Computed values

rock-salt magnesium sulfide (Fm-3m) by PBE+SOC -> volume 17.8 Å³/atom; vs experiment: volume 17.61 Å³/atom (diffraction)
SnZnO2 (P4mm) by r2SCAN+D3(BJ) -> volume 16.8 Å³/atom
rhombohedral KLiTa2O6 (R3) by PBEsol -> volume 12.3 Å³/atom
orthorhombic CaYAl8 (Cmmm), uniaxially strained by +1.2% along [010] by PBE -> volume 20.5 Å³/atom
cubic Mn3Ni2Si (Fd-3m) by MACE-MPA-0 (machine-learned potential) -> volume 12.5 Å³/atom
YCd4PO4 (P4/mmm) by SevenNet-l3i5 (machine-learned potential) -> volume 16.9 Å³/atom
orthorhombic KEuPd5Cu5 (Cmm2) by PBEsol -> volume 16.5 Å³/atom
cubic ZnCd3O4 (P-43m), uniaxially strained by +0.75% along [001] by r2SCAN -> volume 15.2 Å³/atom